DFT results

## GeSi₂ in C2/m, (100) surface, film thickness: 11.7 Å, termination: H
optB88-vdW results
calculated electronic band gap: 1.12 eV

## CdZrCSe in P3m1, (112̄0) surface, 4.0 Å thick
PBE0@PBE results
calculated electronic band gap: 2.86 eV

## MgZnSn2O6 in R3
GW (G₀W₀@PBE) results
calculated electronic band gap: 3.21 eV

## AgInTe2 in I-42d
WC results
remark: doubtful: the gap is so narrow that the bands may be crossed or inverted
calculated electronic band gap: 0.03 eV
experiment: band gap = 1.04 eV

## Sc₂Ge₂S₅ in P3̄m1, sheet, 2L
rev-vdW-DF2 results
calculated electronic band gap: 1.02 eV

## potassium scandium oxide KScO₂ in R3̄m, (112̄0) surface, 4.8 Å thick
HSE06 results
calculated electronic band gap: 3.27 eV

## rubidium palladium platinum chloride Rb₄PdPtCl₈ in I4/mmm
HSE06@PBE results
calculated electronic band gap: 3.11 eV

## Al5PAs4 in I-4, (100) surface, 8.9 Å film
HSE06@PBE results
calculated electronic band gap: 0.45 eV

## hafnium titanium nitride HfTi₂N₃ in C2/c, (010) surface, 13.8 Å thick
PBEsol results
calculated electronic band gap: 0.00 eV

## Hf2SSe3 in Pm
GLLB-SC results
calculated electronic band gap: 1.26 eV
experiment: Hf2SSe3 (alloy, P-3m1): band gap = 1.35 eV (300 K, optical absorption edge)

## orthorhombic magnesium silicon nitride, (100) surface, 13.2 Å thick
HSE06@PBE results
calculated electronic band gap: 3.56 eV
experiment: bulk MgSiN2 (Pna21): band gap = 5.6 eV (X-ray emission and absorption)

## Si₃CSn₂ in Imm2, (010) surface, 17.7 Å thick
vdW-DF-cx results
calculated electronic band gap: 0.00 eV

## MgCdCl₂Br₂ in Cm, sheet, 1L nanosheet
PBE+D3(BJ) results
calculated electronic band gap: 3.63 eV

## cadmium zinc oxide CdZnO₂ in P3m1, (112̄0) surface, 5.1 Å thick
PBEsol results
calculated electronic band gap: 1.12 eV

## Ca₂NI in R3̄m, (112̄0) surface, 7.5 Å thick
HSE06@PBE results
calculated electronic band gap: 2.26 eV

## lead tin sulfide PbSnS₂ in Amm2, (010) surface, 10.3 Å thick
PBEsol results
calculated electronic band gap: 0.84 eV
experiment: bulk PbSnS2 (Pnma): optical gap = 1.05 eV

## TiRe in Cmmm, (010) surface, 9.1 Å film
PBE results
calculated electronic band gap: 0.00 eV

## C14 Laves phase KAu₂
PBEsol results
calculated electronic band gap: 0.00 eV

## TiVTe4 in P2/m
LDA results
calculated electronic band gap: 0.00 eV

## hafnium zirconium nitride Hf₃ZrN₂ in Amm2
LAK results
calculated electronic band gap: 0.00 eV

## magnesium phosphide in Pn3̄m
HSE06@PBE results
calculated electronic band gap: 1.80 eV
experiment: Mg3P2 (Ia-3): band gap = 1.6 eV (approximate value)

## Al₂PAs in C2
r2SCAN+D3(BJ) results
calculated electronic band gap: 1.59 eV

## indium gallium sulfide InGaS₂ in P6₃mc, sheet, 2L
HSE06@PBE results
calculated electronic band gap: 2.27 eV

## ScInN2 in R-3m, (11-20) surface, 6.5 Å film
PBEsol results
remark: doubtful: the gap is so narrow that the bands may be crossed or inverted
calculated electronic band gap: 0.09 eV